First-principles data

MgO (No. 136), -1.5% uniaxial strain along [110] / HSE06+BSE / refractive index at λ = 589 nm from the Bethe–Salpeter equation 1.817 [experiment: unstrained MgO (Fm-3m): refractive index 1.735 (at 589 nm)]
Cs2CdSnCl6 (Fm-3m) / WC / formation enthalpy -1.62 eV atom⁻¹
SnHg$_3$Se$_2$Te$_2$ (No. 42) / DFT-PBEsol / lowest Γ-point phonon frequency excluding acoustic modes (imaginary reported as negative) 25.97 cm-1
K$_3$BiSe$_4$ (No. 12), on the lattice of Ag3BiSe4 / DFT-r2SCAN (remark: without LO-TO splitting) / highest Γ-point phonon frequency 347 cm-1
Au$_2$Al (No. 36) / DFT-HSE06 (remark: doubtful: it relaxed to a cell whose proportions differ from the given one's by over 8%) / cell volume per atom 17.1 Å³ per atom
Sr$_2$N$_2$Cl (No. 15), on the lattice of Ba2N2Cl / PET-OMAD-S (machine-learned potential) / lowest Γ-point phonon frequency excluding acoustic modes (imaginary reported as negative) 49.54 cm-1
InTaO4 (F-43m) / DFT-PBEsol (remark: without LO-TO splitting) / highest Γ-point phonon frequency 999 cm-1 [experiment: InTaO4 (P2/c): highest zone-centre phonon 829 cm⁻¹ (powder, Raman scattering)]
CdZn$_4$S$_2$Se$_3$ (No. 160) / MACE-MPA-0+D3(BJ) (machine-learned potential) / formation enthalpy -0.71 eV atom⁻¹
Ti$_3$Cu$_4$ (No. 139), -0.5% uniaxial strain along [001] / PBEsol+DMFT / max. long-lived d moment (PM state) 0.370 μ_B / largest instantaneous d-electron local moment 1.698 μ_B / m*/m$_{band}$ 1.335
Li$_2$MgGeSe$_3$S (No. 1) / DFT-HSE06 / calculated E$_g$^dir 3.357 eV
Mg$_2$Nb$_2$O$_7$ (No. 12) / HISS+SOC / cell volume per atom 13.3 Å³ per atom
TiRh2Li (P4/mmm), on the lattice of TiRh2Zn / DFT-r2SCAN / phonon-limited in-plane resistivity ρ$_{ab}$ at 300 K 7.482 μΩ cm / ρ$_c$ (phonon-limited, 300 K) 6.948 μΩ cm / electron-phonon interaction constant lambda 0.194 / electron mean free path (EMFP) at 300 K 16.25 nm
SrMg$_2$TeO$_6$ (No. 148) / DFT-r2SCAN / mass per unit volume 4.708 g/cm3 / mean nearest-neighbor separation 2.002 Å / lattice parameter a 5.563 Å / c lattice constant 14.20 Å / average Mg-site bond length (6 nearest neighbors) 2.164 Å
GaAl2NP2 (P3m1), +0.5% biaxial strain in the (0001) plane / DFT-HSE06 / cell volume per atom 17.0 Å³ per atom
YCoAl$_5$ (No. 123) / DFT-PBEsol / lowest Γ-point phonon frequency excluding acoustic modes (imaginary reported as negative) 161.5 cm-1
GaCu3 (Pm-3m) / DFT-r2SCAN / cell volume per atom 12.1 Å³ per atom
BaGa$_2$H$_2$ (No. 164) / HSEsol / calculated band gap E$_g$ 0.00 eV
TiPtCu$_4$ (No. 216), +3% shear strain between [110] and [001] / PET-OMat-S (machine-learned potential) / lowest Γ-point phonon frequency excluding acoustic modes (imaginary reported as negative) 67.00 cm-1
Ca2TlIO6 (R3) / DFT-PBEsol (remark: doubtful) / electron effective mass 1.45 m_e
PoCl (No. 12) / HSE06+D3(BJ) / calculated E$_g$^dir 1.035 eV / directionally averaged hole effective mass (harmonic mean) 0.777 m_e
HfSi$_4$C$_3$Ge$_2$ (No. 8) / DFT-HSE06 / cell volume per atom 14.6 Å³ per atom
GaAlN$_2$ (No. 156), at 12 GPa / DFT-PBEsol / relative change in volume ΔV/V$_0$ -5.327 %
KSnFI$_2$ (No. 11), -1.5% biaxial strain in the (001) plane / DFT (LDA) / cell volume per atom 29.0 Å³ per atom
BaPtAlIn (No. 8) / DFT-r2SCAN / calculated band gap E$_g$ 0.00 eV